Simulation summary

According to HSE06, cubic perovskite CsCaCl<sub>3</sub> has a calculated electronic band gap of 6.9 eV.

At the HSE06 level, AlSbO4 (I41md) shows a calculated electronic band gap of 3.5 eV.

According to r2SCAN+rVV10, La2SbO2 (I4/mmm) has a calculated electronic band gap of 0.0 eV. As measured, La2SbO2 (anti-ThCr2Si2 type tetragonal, I4/mmm) has a band gap of 0.17 eV (film, optical absorption).

At the r2SCAN level, LaSeF (P6<sub>3</sub>/mmc) shows a calculated electronic band gap of 2.1 eV. When LaSeF (P63/mmc) is measured, the band gap is 2.81 eV (powder, diffuse reflectance).

According to HSE06, palmierite-type Sr<sub>3</sub>V<sub>2</sub>O<sub>8</sub> has a calculated electronic band gap of 5.3 eV. Measurements on it find a band gap of 3.45 eV (powder, 295 K, UV-visible diffuse reflectance).

According to r2SCAN, Gd2CF (R-3m) has a calculated electronic band gap of 0.0 eV.

According to DD-r2SCANH with spin-orbit coupling, LiGaO<sub>2</sub> (I4<sub>1</sub>/amd) has a calculated electronic band gap of 6.7 eV. As measured, LiGaO2 (Pna21) has a band gap of 5.2 eV.

According to DD-r2SCANH with spin-orbit coupling, TlTeF<sub>5</sub> (Pnma) has a calculated electronic band gap of 7.7 eV.